First-principles data

As measured, PbSnO3 (Fd-3m) has a band gap of 2.8 eV (powder, UV-vis diffuse reflectance). With GW (G0W0 from PBE), we obtain for tetragonal lead metastannate [P4mm] a calculated lowest direct bandgap of 3.550 eV.
In experiments on unstrained Si3N4 (P31c), the optical gap is 5.6 eV (powder, diffuse reflectance edge). Calculations on α-silicon nitride (-0.5% biaxial strain parallel to (0001)) with r2SCAN meta-GGA yield a calculated lowest direct bandgap of 5.435 eV.
With HSE03, we obtain for Sn3Si5 [P-43m] (on the lattice of Sn3Ge5) a calculated lowest direct bandgap of 0.880 eV.
With HSE06 hybrid DFT, we obtain for tetragonal Al3PAs2 [I-4m2] (using the Ga3PAs2 cell parameters) a calculated lowest direct bandgap of 2.496 eV.
With PBE0, we obtain for triclinic lithium zinc hafnium hydride Li2ZnHfH8 [P-1] (under 5 GPa) a calculated lowest direct bandgap of 3.916 eV.
With HSE06@PBE, we obtain for orthorhombic Al3B5N8 [Pmm2] a calculated lowest direct bandgap of 4.825 eV.
Calculations on orthorhombic titanium tin oxide TiSnO4 [Cmmm] with HSE06 hybrid DFT yield a calculated lowest direct bandgap of 3.514 eV.
With HSE06@PBE, we obtain for monoclinic Zn2GeP2I2 [C2] a calculated lowest direct bandgap of 1.583 eV.